A neutral hydrogen interstitial defect in orthorhombic ZrNb2MoS8 (No. 44) (24-site supercell, all Δμ = 0 relative to the elemental phases) was studied in rVV10, where its formation energy equals -0.4 eV.

A two-dimensional crystal of monoclinic ordered HfS0.5Se1.5 (No. 10) (1-layer) was studied in LDA, where its electron affinity (EA) equals 5.3 eV.

Cadmium replacing aluminum in orthorhombic La4AlSn3 (No. 25) (1 out of 4) was studied in LDA, where its density of states N(E) averaged over approximately EF ± 0.4 eV equals 0.869 states/eV per atom.

Within MGGAC, In2Al3Sb5 (I-4m2) is found to have a harmonic average of the effective mass of holes over crystal directions of 0.233 m_0.

Within PBEsol, a neutral calcium-on-antimony antisite in cubic calcium pyroantimonate (Ca2Sb2O7) (No. 227) (44 atoms per supercell) is found to have a computed maximum bandgap in the neighbourhood of the Fermi energy of 1.880 eV and a computed HOMO-LUMO energy gap ΔEHL of 0.000 eV. Experiment gives undoped Ca2Sb2O7 (orthorhombic, Imma) a band gap of 4.5 eV (powder, UV-vis diffuse reflectance).

Within r2SCAN, a neutral sulfur monovacancy in orthorhombic ordered ZnS0.5Se0.25Te0.25 (No. 25) (32 atoms per supercell) is found to have a mean radial shift ⟨Δr⟩ of the defect's first neighbours (negative if inward) of -0.180 Å and a max. displacement of host atoms of 0.792 Å.

A two-dimensional crystal of monoclinic LiCrBr4 (No. 10) (layer count 2) was studied in PBEsol+SOC, where its highest spin moment of any atom equals 2.929 Bohr magnetons and its maximum absolute local orbital moment equals 0.030 Bohr magnetons.

Within r2SCAN, cubic perovskite LAO is found to have an atomic volume of 11 A^3/atom. In experiments on it, the volume is 11.08 Å³/atom (diffraction).